When orthorhombic zinc tin phosphide in Fdd2, #43 is calculated with r2SCAN, the volume per atom is 22.6 A^3/atom.
We ran PET-OMAD-S (machine-learned potential) on B20 RuGe in P213, #198 and found that its volume per atom is 14.0 A^3/atom.
When tetragonal Ga2GeSe in I-42d, #122 is calculated with PBEsol, the volume per atom is 23.9 A^3/atom.
We ran r2SCAN on monoclinic GaAl2N3 in Cc, #9 and found that its volume per atom is 10.7 A^3/atom.
We ran r2SCAN on cubic MgLaCuZn in F-43m, #216 and found that its volume per atom is 21.1 A^3/atom.
We ran r2SCAN on YLu3Ni16Cd4 in P-43m and found that its volume per atom is 13.8 A^3/atom.
We ran EAM (force field) on tetragonal Ti6Ni3AgAl2 in I4mm, #107 and found that its volume per atom is 15.9 A^3/atom.
When monoclinic HfNb6Mo2 in C2/m, #12 is calculated with PET-OMat-S (machine-learned potential), the volume per atom is 18.0 A^3/atom.
We ran PET-OMAD-S (machine-learned potential) on hexagonal Nb3Pd2Al3 in P-62m, #189 and found that its volume per atom is 16.6 A^3/atom.
We ran rev-vdW-DF2 on monoclinic tantalum disulfide in Cm, #8 and found that its volume per atom is 19.1 A^3/atom. Experimentally, TaS2 (Fmm2) has a volume of 35.06 Å³/atom (diffraction).
When tetragonal ZrTiN2 in I41/amd, #141 is calculated with r2SCAN, the volume per atom is 10.9 A^3/atom.
When tetragonal Zr2Pt2GaBi in I-42d, #122 is calculated with r2SCAN+rVV10, the volume per atom is 21.1 A^3/atom.